DFT results

At the r2SCAN level, LuScIn₄S₈ (C2/m, no. 12) (-3% biaxial strain in the (010) plane) shows a volume of 23.4 Å³ per atom. At the r2SCAN level, HfNb3 (P4/mmm) shows a volume of 18.9 Å³ per atom. According to PBEsol, SrCaPtZn (F4̄3m, no. 216) has a volume of 23.3 Å³ per atom. According to PET-OMAD-S (machine-learned potential), Ga₃AlP₂As₂ (Pmm2, no. 25) (at 1 GPa) has a volume of 21.2 Å³ per atom. At the r2SCAN level, SiTiN2O (I4mm) shows a volume of 12.3 Å³ per atom. According to r²SCAN+SOC, ZrHfRu (I4mm, no. 107) has a volume of 18.7 Å³ per atom. At the r²SCAN+D3(BJ) level, Br4ICl3 (Imm2) shows a volume of 31.0 Å³ per atom. According to mBEEF, MoPt₄ (I4/m, no. 87) (-0.5% biaxial strain in the (001) plane) has a volume of 14.5 Å³ per atom. According to r2SCAN, Sr₃PbSe₄ (P4/mmm, no. 123) (-0.5% biaxial strain in the (001) plane) has a volume of 30.3 Å³ per atom. According to HSE06, Ga₃NAs₂ (P3m1, no. 156) has a volume of 18.9 Å³ per atom. At the PBEsol level, CaZrRhAl (F-43m) shows a volume of 17.8 Å³ per atom. At the PBEsol level, Si₄Ge₃Sn (Cm, no. 8) shows a volume of 23.3 Å³ per atom. At the PBEsol level, Hf₂N₂S (P6₃/mmc, no. 194) shows a volume of 13.8 Å³ per atom. According to PBEsol, ScZrGa (P4/nmm, no. 129) has a volume of 19.9 Å³ per atom. According to PET-OMAD-S (machine-learned potential), In₂Al₃As₄P (R3m, no. 160) has a volume of 24.4 Å³ per atom. According to MS0, Ag2Al2STeSe2 (C2) has a volume of 25.0 Å³ per atom. At the r²SCAN+rVV10 level, Hf₂SnPtSe₈ (P2/m, no. 10) (+1.2% uniaxial strain along [100]) shows a volume of 24.9 Å³ per atom. According to HISS, SnHg₄Se₂Te₃ (R3m, no. 160) has a volume of 26.5 Å³ per atom. At the HSE06 level, HfSe (P6₃/mmc, no. 194) shows a volume of 19.1 Å³ per atom. According to LDA, Pb₇SnTe₈ (Fm3̄m, no. 225) has a volume of 31.9 Å³ per atom. According to r2SCAN, rock-salt CaO (-2% biaxial strain in the (110) plane) has a volume of 13.5 Å³ per atom. As measured, unstrained CaO (Fm-3m) has a volume of 13.97 Å³/atom (293 K, diffraction). According to HSE06, IrAsTe (Pmn21) has a volume of 20.3 Å³ per atom. At the PBEsol level, Li₂Tl₂STeSe₂ (P1, no. 1) shows a volume of 27.2 Å³ per atom. According to PBEsol, BaCaSe₂ (P6₃/mmc, no. 194) has a volume of 29.6 Å³ per atom.